DFT results

BeLi2S4Si (P-42m)
functional: r²SCAN
volume per atom: 18 Å³/atom

Cs2ZnSnSe4 (I-42m)
functional: HSE06
theoretical VBM–CBM gap: 2.7 eV

F5In3Pb (R32)
functional: optB86b-vdW
theoretical VBM–CBM gap: 0.3 eV

ClF6O2Sb (Cmm2)
functional: r²SCAN+rVV10
ρ_calc: 3.56 g/cm^3
energy relative to the most stable decomposition products: -23 meV atom⁻¹
cohesive energy Ec: 3.17 eV per atom

Tl4SnS3 (I4cm)
functional: r²SCAN+rVV10, averaged at 300 K
avg. mh*: 0.38 m_e

PRhS (P2_13)
functional: HSE06
theoretical VBM–CBM gap: 2.2 eV

O8Sb2TiW (P1)
functional: r²SCAN+rVV10
theoretical VBM–CBM gap: 2.5 eV

B2Cs2O5Pb (C2)
functional: r²SCAN
formation energy per atom: -2.1 eV per atom

CsCl-type CdTm (Pm-3m)
functional: r²SCAN
volume per atom: 25 Å³/atom
experiment: volume = 24.21 Å³/atom (diffraction)

AgBi2BrS3 (P2_1/m)
functional: r²SCAN, of the electrons alone, at long wavelengths
birefringence magnitude: 0.696
RI: 3.160

Ba2Cl6Mg (P-62m)
functional: r²SCAN+rVV10
static dielectric constant: 20

Hf2Hg (I4/mmm)
functional: r²SCAN
electrical resistivity of a square nanowire 8 nm wide at 300 K (r2SCAN): 57.0 uOhm cm

KPO3 (R3m)
functional: HSE06
theoretical VBM–CBM gap: 5.1 eV

NbPbS2 (P6_3/mmc)
functional: r²SCAN, for the best-conducting or the mean polarisation
lowest plasmon resonance energy (max-conductivity or avg. polarization): 8.92 eV

As2NaO7Sc (C2)
functional: r²SCAN
effective hole mass mh* along the direction of largest mass: 6.05 m_e
vertical energy spacing from the valence band edge to the next band below: 0.31 eV
minimum interband spacing to the next-higher band over near-edge electron states: 1.09 eV
minimum VB1–VB2 splitting over states near the VBM: 0.13 eV
energy of the lowest opposite-spin conduction state above the conduction band minimum: 0.00 eV
energy separation between the VBM and the opposite-spin valence band edge: 0.00 eV

Ca3ErGa2 (Pmc2_1)
functional: PBEsol, quasi-harmonic to first order
αL (directional mean, 300 K, PBEsol): 16.2 ppm/°C
average linear thermal expansion coefficient from 300 to 1000 K calculated with PBEsol: 16.8 ppm/°C
GGA-PBEsol mean Grüneisen coefficient at 300 K: 1.04
PBEsol thermal pressure coefficient at 300 K: 1.58 MPa/K